First-principles data

Crystal, Space group, System, Method, Remark, Result, experiment
W2SeTe3, P3m1, "neutral Te-on-Se antisite, 24-atom cell", PBE0, -, computed largest energy gap near the Fermi level 1.897 eV; computed E_LUMO − E_HOMO 1.897 eV, -
Si2CGe, Cm, -, DFT (PBEsol), -, density of electronic states g(E) within roughly 0.4 eV on either side of the Fermi level 0.188 states/eV per atom, -
NiPdGe2, Pmn2_1, -, MACE-MPA-0 (machine-learned potential), without LO-TO splitting, ω_max(Γ) 240 cm^-1, -
Ga3P2Sb, P3m1, -, DFT (PBEsol), -, lattice parameter a 4.001 Å; unit-cell edge length c 9.846 Å, -
NiCoSi2, P2_1, "(0 0 1) surface, thickness t = 13.4 Å", r2SCAN meta-GGA, -, density of electronic states g(E) within roughly 0.2 eV on either side of the Fermi level 0.450 states/eV per atom, -
Al2NiLi, Fm-3m, "(1 1 0) surface, thickness t = 8.3 Å", DFT (PBEsol), -, computed band gap 0.0 eV, -
Pb2ZrTiO6 (PZT 50/50), P4mm, "bismuth on the lead site (BiPb) (site 2 of 2), sublattice concentration 1/8", DFT (PBE), -, ΔE_sub 1.2 eV, -
InAs (indium arsenide), Imm2, "bismuth on the arsenic site (BiAs), doped at 1 in 16, biaxially strained by +3% in the (110) plane", DFT (PBE), -, lattice parameter a 4.325 Å; unit cell dimension b 4.496 Å; unit-cell edge length c 6.359 Å; average distance from the dopant site to its 4 nearest neighbors 2.904 Å; relative change in volume per atom 0.975 %, -
ordered GaP0.4As0.6, Cm, "neutral antisite gallium on the phosphorus sublattice (GaP), 30-atom cell, μ_i = μ_i(pure element)", r2SCAN meta-GGA, doubtful, formation energy 2.5 eV, -
Na3BSe2S, Cc, -, r2SCAN meta-GGA, doubtful, reciprocal of the direction-averaged inverse hole effective mass 1.851 m_0, -
ZnPbCl6, -, sheet, DFT (PBEsol), -, reciprocal of the direction-averaged inverse hole effective mass 3.819 m_0, -
AgBiO2, R-3m, -, revPBE+D3(BJ), doubtful, reciprocal of the direction-averaged inverse hole effective mass 1.578 m_0, -
In2O3, C2/m, "(001) surface, 6.6 Å film", DFT (PBEsol), -, VBM depth below vacuum 6.7 eV, In2O3 (Ia-3): ionisation energy = 8.15 eV
CoNi2Si6, P-3m1, "(11-20) surface, 5.7 Å film", DFT-LDA, -, E_vac − E_F 5.1 eV, -
SnPb2Se3, P-3m1, "neutral interstitial lithium (Li_i), 24-atom cell, μ_i = μ_i(pure element)", MACE-MPA-0 (machine-learned potential), -, formation energy -0.6 eV, -
ordered Sn0.4Ge0.6, Cm, -, PBE+D3(BJ), -, density of electronic states g(E) within roughly 0.4 eV on either side of the Fermi level 0.075 states/eV per atom, -
AlCl3, C2/m, "sheet, 1 layer", optB88-vdW, -, cleavage energy E_cl 0.3 J/m^2, -
CsCl-type HgLi, -, -, DFT-LDA, -, ΔE_f -0.5 eV/atom, "formation enthalpy = -87 kJ/mol (291 K, thermochemical data quoted from Bichowsky and Rossini)"
ordered In0.5Ga0.5Sb, P3m1, -, PET-MAD-S 1.6+D3(BJ) (machine-learned potential), -, volume 31 Å³/atom, -
Al3As2Sb, P3m1, "(11-20) surface, thickness t = 4.1 Å", HSE06@PBE, -, computed band gap 2.4 eV, -
Sr2TiNbO6, P4/mmm, "neutral O vacancy (next to 2 Ti), 30-atom cell", DFT (PBEsol), -, density of electronic states g(E) within roughly 0.4 eV on either side of the Fermi level 0.315 states/eV per atom, -
monoclinic hafnium oxide, P2_1/c, "(0 0 1) surface, thickness t = 10.5 Å", DFT (PBE), -, CBM depth below vacuum 2.9 eV, HfO2 (phase not stated): electron affinity = 2.7 eV
PbGe3, P-4m2, "As substituting for Pb, 1 in 8", SevenNet-0 (machine-learned potential), -, ΔE_sub -0.4 eV, -
molybdenum trioxide-II, P2_1/m, "nitrogen on the oxygen site (NO) (site 2 of 3), sublattice concentration 1/24", r²SCAN+rVV10, -, lattice parameter a 3.886 Å; unit cell dimension b 3.690 Å; unit-cell edge length c 7.106 Å; average distance from the dopant site to its 2 nearest neighbors 1.990 Å; relative change in volume per atom 0.366 %, -
Hf2TaNbC4, P2/m, "neutral Ta vacancy, 32-atom cell", DFT (PBE), -, density of electronic states g(E) within roughly 0.4 eV on either side of the Fermi level 0.245 states/eV per atom, -
GaIn5N6, P31m, "zinc on the indium site (ZnIn) (site 2 of 2), sublattice concentration 1/15", r2SCAN meta-GGA, -, lattice parameter a 6.016 Å; unit-cell edge length c 5.615 Å; average distance from the dopant site to its 4 nearest neighbors 2.090 Å; relative change in volume per atom -1.229 %, -
orthorhombic platinum monogermanide, -, "(1 0 0) surface, thickness t = 8.6 Å", DFT (PBEsol), -, E_vac − E_F 4.9 eV, -
ordered Mg0.6Zn0.4O, R-3m, "neutral zinc vacancy defect (VZn), calculated in a cell of 40 atoms", HSE03, -, computed largest energy gap near the Fermi level 4.228 eV; computed E_LUMO − E_HOMO 0.000 eV; total spin moment m_s of the cell 2 Bohr magnetons; largest single-site spin moment (m_max) 0.235 Bohr magnetons, -
ordered Mg0.5Zn0.5O, Cmmm, "neutral magnesium vacancy defect (VMg), calculated in a cell of 32 atoms", DFT (PBE), -, average displacement of first-nearest-neighbor atoms away from the defect site 0.233 Å; largest displacement of a host atom 0.301 Å, -
BN, P-6m2, -, DFT-LDA, -, computed direct band gap 4.338 eV, "BN (hexagonal (h-BN), P63/mmc): smallest direct gap = 6.4 eV (film, 300 K, photocurrent spectroscopy)"
W3Mo5N8, Pm, "neutral Mo vacancy (site 4 of 5), 32-atom cell", r2SCAN meta-GGA, -, density of electronic states g(E) within roughly 0.4 eV on either side of the Fermi level 0.337 states/eV per atom, -
HfZrMo2C4, C2/m, -, PET-MAD-S 1.6 (machine-learned potential), -, wavenumber of the lowest-lying optical phonon at the Brillouin zone centre (negative if imaginary) 74.58 cm^-1, -